1T-VTe2 (P-3m1) (+4.5% shear strain between [1-100] and [11-20]) was studied in rVV10, where its lowest optical phonon at the zone centre (negative if imaginary) equals 96.80 cm⁻¹.

Within r2SCAN, Cd$_4$S$_3$Se (I4/mmm, tetragonal) (uniaxial strain ε = -1% along [100]) is found to have a lowest optical phonon at the zone centre (negative if imaginary) of 50.63 cm⁻¹.

Within r2SCAN, TaNi2 (Cmmm) is found to have a lowest optical phonon at the zone centre (negative if imaginary) of 97.18 cm⁻¹.

Within r2SCAN, MgZnTh$_2$N$_4$ (Pmm2, orthorhombic) is found to have a lowest optical phonon at the zone centre (negative if imaginary) of 69.99 cm⁻¹.

Ga4As3Sb (R3m) was studied in MACE-MPA-0 (machine-learned potential), where its lowest optical phonon at the zone centre (negative if imaginary) equals 39.15 cm⁻¹.

Within PET-OMAD-S (machine-learned potential), CdSb$_2$ (I4$_1$22, tetragonal) is found to have a lowest optical phonon at the zone centre (negative if imaginary) of 33.66 cm⁻¹.

B20 RuGe ([110] axis strained by +1%, remaining dimensions unchanged) was studied in r2SCAN, where its lowest optical phonon at the zone centre (negative if imaginary) equals 118.8 cm⁻¹.

Within SevenNet-l3i5 (machine-learned potential), TaGa2Al (I-4m2) is found to have a lowest optical phonon at the zone centre (negative if imaginary) of 108.6 cm⁻¹.

Hf$_2$TiS$_3$Se$_3$ (R3, rhombohedral) was studied in rVV10, where its lowest optical phonon at the zone centre (negative if imaginary) equals 54.10 cm⁻¹.

gamma-GaSe (R3m, rhombohedral) was studied in rev-vdW-DF2, where its lowest optical phonon at the zone centre (negative if imaginary) equals 55.59 cm⁻¹, its mean lattice thermal conductivity at 300 K equals 13.89 W/(m K), its lattice thermal conductivity across the c axis at 300 K equals 20.03 W/(m K), its lattice thermal conductivity along the c axis at 300 K equals 1.629 W/(m K) and its mean lattice thermal conductivity at 300 K with a single isotope of each element equals 14.47 W/(m K). Experiment gives GaSe (P-6m2) a thermal conductivity of 16.2 W/(m K) (single crystal, in the basal plane, 300 K, read from curves of Guseinov & Rasulov 1966) and a thermal conductivity of 2 W/(m K) (single crystal, along c, 300 K, read from curves of Guseinov & Rasulov 1966).

Within PET-OMat-S+D3(BJ) (machine-learned potential), Hg4CdSeTe4 (R3m) (+1.2% shear strain between [11-20] and [0001]) is found to have a lowest optical phonon at the zone centre (negative if imaginary) of 14.90 cm⁻¹.

Within PBEsol, MoFe$_2$ScN (P4/mmm, tetragonal) (remark: not the ground state) is found to have a lowest optical phonon at the zone centre (negative if imaginary) of 156.5 cm⁻¹.

Cd2HgSSe2 (P3m1) was studied in PBEsol+D3(BJ), where its lowest optical phonon at the zone centre (negative if imaginary) equals 19.59 cm⁻¹.

Within r2SCAN, InGaAlSb3 (Pmm2) is found to have a lowest optical phonon at the zone centre (negative if imaginary) of 38.02 cm⁻¹, a mean lattice thermal conductivity at 300 K of 15.43 W/(m K) and a mean lattice thermal conductivity at 300 K with a single isotope of each element of 15.56 W/(m K).

Within SevenNet-l3i5 (machine-learned potential), V$_2$Os (P$\bar{3}$m1, trigonal) (fixed Nb$_2$Os cell) is found to have a lowest optical phonon at the zone centre (negative if imaginary) of -131.1 cm⁻¹.

Co$_4$N (Pm$\bar{3}$m, cubic) (under biaxial strain of +1.6% in the (001) plane) was studied in r2SCAN, where its lowest optical phonon at the zone centre (negative if imaginary) equals 120.1 cm⁻¹.

Y$_3$PdAl$_3$Si$_2$ (P$\bar{6}$2m, hexagonal) was studied in PBEsol, where its lowest optical phonon at the zone centre (negative if imaginary) equals 121.7 cm⁻¹, its resistivity from phonons at 300 K (in the basal plane) equals 43.42 μΩ cm, its resistivity from phonons at 300 K (along c) equals 60.86 μΩ cm, its electron-phonon coupling constant λ equals 0.503 and its electrons' mean free path at 300 K equals 5.983 nm.

Within PET-MAD-S 1.6 (machine-learned potential), Hg4ZnS2Te3 (R3m) (on the lattice of Cd4ZnS2Te3) is found to have a lowest optical phonon at the zone centre (negative if imaginary) of 16.06 cm⁻¹.

Within r2SCAN, ZnHfF$_6$ (R$\bar{3}$, rhombohedral) (fixed ZnTiF$_6$ cell) is found to have a lowest optical phonon at the zone centre (negative if imaginary) of 124.2 cm⁻¹, a mean electronic relative permittivity of 2.329, a long-wavelength refractive index (mean over directions) of 1.526 and a birefringence (extraordinary less ordinary index) of -0.001.

HfSnSe$_2$Te$_2$ (P$\bar{3}$m1, trigonal) ([0001] axis strained by -3.6%, remaining dimensions unchanged) was studied in HSE06+D3(BJ), where its lowest optical phonon at the zone centre (negative if imaginary) equals 36.81 cm⁻¹.

In$_3$AlP$_4$ (I$\bar{4}$2m, tetragonal) (under biaxial strain of -0.8% in the (100) plane) was studied in PBEsol, where its lowest optical phonon at the zone centre (negative if imaginary) equals 70.93 cm⁻¹.

Within MACE-MPA-0+D3(BJ) (machine-learned potential), Y2ScAlS6 (R3) is found to have a lowest optical phonon at the zone centre (negative if imaginary) of 95.95 cm⁻¹.

Within PET-MAD-S 1.6 (machine-learned potential), Ta$_2$AlC MAX phase (P6$_3$/mmc, hexagonal) (under biaxial strain of -2% in the (11$\bar{2}$0) plane) is found to have a lowest optical phonon at the zone centre (negative if imaginary) of 62.02 cm⁻¹.

Within MACE-MPA-0 (machine-learned potential), Ca$_3$Cu$_2$Ga (P4/mmm, tetragonal) is found to have a lowest optical phonon at the zone centre (negative if imaginary) of 72.50 cm⁻¹.

Within r2SCAN, Ba3Lu4O9 (R3) (+2.4% biaxial strain in the (10-10) plane) is found to have a lowest optical phonon at the zone centre (negative if imaginary) of 29.75 cm⁻¹, a mean electronic relative permittivity of 3.974 and a long-wavelength refractive index (mean over directions) of 1.993.

Within PBEsol, Sr$_4$As$_2$ClBr (P2/m, monoclinic) (under biaxial strain of +2% in the (100) plane) is found to have a lowest optical phonon at the zone centre (negative if imaginary) of 45.47 cm⁻¹, a mean electronic relative permittivity of 5.957 and a long-wavelength refractive index (mean over directions) of 2.441.

AgGa$_3$As$_2$Se$_2$ (P$\bar{4}$m2, tetragonal) (+2.4% (110) biaxial strain, out-of-plane dimension fixed) was studied in PBEsol, where its lowest optical phonon at the zone centre (negative if imaginary) equals 37.12 cm⁻¹.

Within PBEsol, HfPb$_2$GeO$_8$ (Immm, orthorhombic) is found to have a lowest optical phonon at the zone centre (negative if imaginary) of 50.57 cm⁻¹, a mean lattice thermal conductivity at 300 K of 7.008 W/(m K) and a mean lattice thermal conductivity at 300 K with a single isotope of each element of 7.029 W/(m K).

Within HSE06, Sc$_3$Se$_2$S (Immm, orthorhombic) (uniaxial strain ε = +1% along [001]) is found to have a lowest optical phonon at the zone centre (negative if imaginary) of 95.35 cm⁻¹.

Ba$_2$La$_2$Ag$_2$SeS$_5$ (Cm, monoclinic) was studied in r2SCAN, where its lowest optical phonon at the zone centre (negative if imaginary) equals 10.32 cm⁻¹, its mean electronic relative permittivity equals 6.001 and its long-wavelength refractive index (mean over directions) equals 2.450.

LaRhP (I41md) (-1.6% uniaxial strain along [110]) was studied in PBEsol, where its lowest optical phonon at the zone centre (negative if imaginary) equals 85.61 cm⁻¹.

Within r²SCAN+D3(BJ), VMoSe$_3$Te (P3m1, trigonal) (fixed TaMoSe$_3$Te cell) is found to have a lowest optical phonon at the zone centre (negative if imaginary) of 22.42 cm⁻¹.